Ca6TiO8 (space group #225) (calculated at 600 K) was studied in r²SCAN, where its lattice thermal conductivity equals 4.0 W/(m K), its isotopically pure lattice thermal conductivity equals 4.0 W/(m K), its lattice thermal conductivity in 100 nm grains equals 3.1 W/(m K), its lattice thermal diffusivity equals 1.4 mm²/s, its isochoric heat capacity equals 2.82 MJ/(m³ K) and its heat capacity weighted anharmonic linewidth percent of frequency equals 5.0. Experiment gives Na4B2O5 (C2/c) a volume of 11.42 Å³/atom (diffraction). Na4B2O5 (space group C2/c) was studied in r²SCAN, where its volume equals 11.2 Å³/atom. Within r²SCAN+rVV10, SrCuScTe2Se (space group #63) (calculated at 300 K) is found to have a frequency below which heat is carried (50%) of 43 cm-1 and a frequency below which heat is carried (90%) of 123 cm-1. Within r²SCAN+SOC, CB electrons in behierite (tantalum orthoborate) is found to have a Seebeck coefficient at 900 K (doping 1e+18 per cm³) of -867 μV/K, a Seebeck coefficient at 900 K (doping 1e+19 per cm³) of -669 μV/K, a Seebeck coefficient at 900 K (doping 1e+20 per cm³) of -470 μV/K and a Seebeck coefficient at 900 K (doping 1e+21 per cm³) of -270 μV/K.